Q: What does PBEsol give for SrCuSF (space group P4/nmm)?
A: The lattice constant a is 3.904 Å, the lattice constant c is 8.561 Å, the density is 5.147 g/cm³ and the mean distance to the nearest neighbour is 2.413 Å.
When it is measured, a = 3.956, c = 8.659 Å (diffraction).

Task: estimate the r2SCAN result for Cr4Al (space group I4/m).
Answer: lattice constant a 6.415 Å, lattice constant c 2.872 Å, density 6.604 g/cm³ and mean distance to the nearest neighbour 2.449 Å

Task: estimate the r2SCAN result for InGa3PSb3 (space group Amm2).
Answer: lattice constant a 4.301 Å, lattice constant b 8.570 Å, lattice constant c 12.15 Å, density 5.340 g/cm³, mean distance to the nearest neighbour 2.536 Å and shortest distance from Sb to its first shell of neighbours 2.606 Å

Task: estimate the r2SCAN result for In3GaP3Sb (space group Cm) (uniaxial strain ε = -3% along [010]).
Answer: lattice constant a 13.98 Å, lattice constant b 4.074 Å, lattice constant c 7.393 Å, density 5.025 g/cm³, mean distance to the nearest neighbour 2.502 Å and shortest distance from P to its first shell of neighbours 2.387 Å

Q: What does r2SCAN+rVV10 give for Bi3SbTe6 (space group R-3m) (pressurized to 6 GPa)?
A: The lattice constant a is 4.230 Å, the lattice constant c is 118.1 Å, the density is 8.243 g/cm³, the mean distance to the nearest neighbour is 3.020 Å, the shortest distance from Bi to its first shell of neighbours is 3.004 Å and the longest distance from Bi to its first shell of neighbours is 3.163 Å.

Task: estimate the r2SCAN result for Zr3MoRu2Si3 (space group Amm2).
Answer: lattice constant a 3.500 Å, lattice constant b 11.88 Å, lattice constant c 6.968 Å, density 7.519 g/cm³, mean distance to the nearest neighbour 2.580 Å and shortest distance from Si to its first shell of neighbours 2.438 Å

Q: What does r2SCAN give for SrAu5Zn (space group I-4m2) (pressurized to 2.5 GPa)?
A: The lattice constant a is 7.134 Å, the lattice constant c is 5.294 Å, the density is 14.03 g/cm³, the mean distance to the nearest neighbour is 2.792 Å, the shortest distance from Sr to its first shell of neighbours is 3.067 Å and the longest distance from Sr to its first shell of neighbours is 3.304 Å.

Q: What does r2SCAN give for LuNbSe4 (space group C2/c) (+1% isotropic strain within the (001) plane)?
A: The lattice constant a is 8.156 Å, the lattice constant b is 14.16 Å, the lattice constant c is 6.400 Å, the density is 6.592 g/cm³, the mean distance to the nearest neighbour is 2.568 Å and the shortest distance from Se to its first shell of neighbours is 2.442 Å.

Task: estimate the PBEsol result for Pd5Ni (space group P-62m).
Answer: lattice constant a 4.674 Å, lattice constant c 4.454 Å, density 11.64 g/cm³ and mean distance to the nearest neighbour 2.675 Å

Q: What does HSE06 give for CdAl4Sb4Se (space group R3m) (uniaxial strain ε = -2.4% along [11-20])?
A: The lattice constant a is 4.360 Å, the lattice constant c is 53.56 Å, the density is 4.516 g/cm³, the mean distance to the nearest neighbour is 2.606 Å, the shortest distance from Al to its first shell of neighbours is 2.411 Å and the longest distance from Al to its first shell of neighbours is 2.678 Å.

Q: What does r2SCAN give for Y3C (space group R-3m) (pressurized to 0.5 GPa)?
A: The lattice constant a is 3.591 Å, the lattice constant c is 27.45 Å, the density is 4.530 g/cm³, the mean distance to the nearest neighbour is 2.753 Å, the shortest distance from Y to its first shell of neighbours is 2.474 Å and the longest distance from Y to its first shell of neighbours is 3.834 Å.

Task: estimate the r2SCAN result for Y6ScInN8 (space group C2/m).
Answer: lattice constant a 22.24 Å, lattice constant b 3.416 Å, lattice constant c 5.927 Å, density 5.965 g/cm³, mean distance to the nearest neighbour 2.387 Å and β of the conventional cell 95.35 °